CoGeO3 (C2/c) by DFT-r2SCAN (remark: doubtful: the cell isn't fully relaxed) => maximum atom-resolved spin moment 2.654 μ_B; vs observed: ordered moment = 4.39 μB (single crystal, for Co, 3 K, single-crystal neutron diffraction)
Nb4 S5 Se3 (Cm) by MACE-MPA-0 (machine-learned potential) (remark: doubtful: it includes the strain energy of another functional's geometry) => alloy formation enthalpy from the P$\bar{3}$m1 parent compounds NbSe$_{2}$ and NbS$_{2}$ -6.040 meV per atom
Mg1 O3 Zr1 (R$\bar{3}$) by DFT-HSE06 => calculated energy band gap 6.31 eV
As1 Ca2 Mg1 P1 (010) surface (Cmc2$_{1}$), 7.9 Å film by r2SCAN+rVV10 => surface energy per unit area 1.06 J m-2
Br1 I1 Pb1 (010) surface (Pnma), 11.2 Å film by DFT-r2SCAN => mean distance to the closest neighbouring atom 2.969 Å, slab thickness d between the centres of the outermost atoms 11.42 Å, smallest interatomic separation 2.735 Å
ScBi2S4Cl (C2/m), (010) surface, 9.8 Å film by DFT-HSE06 => surface energy per unit area 0.60 J m-2
Ga2 Y1 (P6/mmm) by DFT-r2SCAN => length of lattice vector a 4.177 Å, cell length c 4.132 Å, density 6.075 g/cc, mean distance to the closest neighbouring atom 2.666 Å, average bond length from Y to its 12 closest atoms 3.175 Å; vs observed: a = 4.2, c = 4.1 Å
K3Cl2I (P-3m1) by MACE-MPA-0+D3(BJ) (machine-learned potential) => heat of formation -2.04 eV/atom
Pd1 Zn5 (010) surface (Cmmm), 17.3 Å film by r2SCAN+SOC (remark: doubtful: it includes the strain energy of another functional's geometry) => surface energy per unit area 1.26 J m-2
La3LuO6 (Pm), neutral La vacancy (site 2 of 3), 30-atom cell by optB86b-vdW (remark: doubtful) => total magnetization of the cell 3.001 μ_B
C$_{3}$NH$_{5}$Br (P$\bar{1}$) by HISS => calculated energy band gap 5.31 eV
Al4 Nb1 Zr1 (F$\bar{4}$3m), neutral Al-site vacancy, 24-atom cell, from the pure elements by DFT-PBEsol => formation energy E$_{f}$ 0.88 eV
SrZnGa (Imm2), (100) surface, 9.2 Å film by r2SCAN+SOC => work function 3.36 eV
As2 In5 Sb3 (Imm2) by MACE-MPA-0 (machine-learned potential) => Debye temperature derived from elastic moduli 187.9 K
Hf2Sn2S5Se3 (P3m1), In substituting for Sn (next to 3 S and 3 Se), 1 in 6 by DFT-r2SCAN (remark: doubtful: it includes the strain energy of another functional's geometry) => substitution energy 0.32 eV
stannite-type Cu$_{2}$ZnSiTe$_{4}$, Pt substitutional on Zn, 1 in 4 by DFT-r2SCAN => length of lattice vector a 5.969 Å, cell length c 11.88 Å, mean dopant–neighbour distance over the 4 closest atoms 2.611 Å, relative change in volume per atom -0.511 %
F6 Li1 Os1 (R$\bar{3}$) by DFT-HSE06 => average volume per atom 14.0 A^3/atom
C6 Ge1 Si5 Sn2 (R3m) by MS0 (remark: doubtful: it includes the strain energy of another functional's geometry) => heat of formation 0.39 eV/atom
TaSiP, (100) film, about 8 Å thick (on the ordered crystal's own axes), with W for the outermost Ta by mBEEF => work function 4.97 eV
Al2 Cu1 Fe1 Pt2 Ti2 (P$\bar{4}$m2), Li substitutional on Cu, 1 in 4 by DFT-PBEsol => substitution energy -0.33 eV
Co3 Ir1 Si2 (Pmc2$_{1}$), neutral Co-on-Ir antisite, 24-atom cell by DFT (LDA) => average DOS within approximately ±0.4 eV of the Fermi level 1.034 states/eV per atom, near-E$_{F}$ spin polarization -10.55 %, total magnetization of the cell 3.942 μ_B, maximum atom-resolved spin moment 0.492 μ_B
Au8 Ga2 Mg1 (P$\bar{1}$), neutral Ga-site vacancy, 33-atom cell by DFT-r2SCAN => average outward displacement of the defect's nearest neighbors -0.041 Å, largest displacement of a host atom 0.176 Å
double perovskite Ca$_{3}$TeO$_{6}$, Pb substitutional on Ca (6-fold site), 1 in 12 by DFT-HSE06 => calculated maximum bandgap in the neighbourhood of the Fermi energy 4.355 eV, calculated energy gap between occupied and unoccupied states 4.355 eV
Cu1 Hf1 Pd1 (I4mm) by WC => average DOS within approximately ±0.2 eV of the Fermi level 0.398 states/eV per atom, mean Fermi speed 4.961 10⁵ m/s
Al1 In3 N3 P1 (11$\bar{2}$0) surface (P3m1), 5.3 Å film by DFT-HSE06 => calculated energy band gap 1.38 eV
Ba1 In1 P1 (100) surface (Pnma), 7.6 Å film by DFT-r2SCAN => surface energy per unit area 0.77 J m-2
C1 Rh1 Ti2 (R$\bar{3}$m), S substitutional on C, 1 in 7 by vdW-DF3-opt2 => average DOS within approximately ±0.4 eV of the Fermi level 0.664 states/eV per atom
O6 Sc3 V1 (R$\bar{3}$), Hf substitutional on vanadium (site 2 of 2), 1 in 4 by DFT-HSE06 => calculated energy gap between occupied and unoccupied states 0.906 eV, total magnetization of the cell 7 μ_B, maximum atom-resolved spin moment 2.545 μ_B
Re3 S4 Sn1 Te4 (R3m), Se substitutional on S (next to 3 Re), 1 in 16 by DFT-PBEsol => average DOS within approximately ±0.4 eV of the Fermi level 0.407 states/eV per atom
NbRh2Zn (I4/mmm), (100) surface, 6.1 Å film by DFT-r2SCAN => surface energy per unit area 2.46 J m-2
Cu1 Rh5 (110) surface (P4/mmm), 7.6 Å film by r2SCAN+SOC => work function 5.04 eV
Ga1 Rh4 Sc3 (R$\bar{3}$m), Cu substitutional on Rh (8-fold site), 1 in 16 by DFT-HSE06 => substitution energy 2.34 eV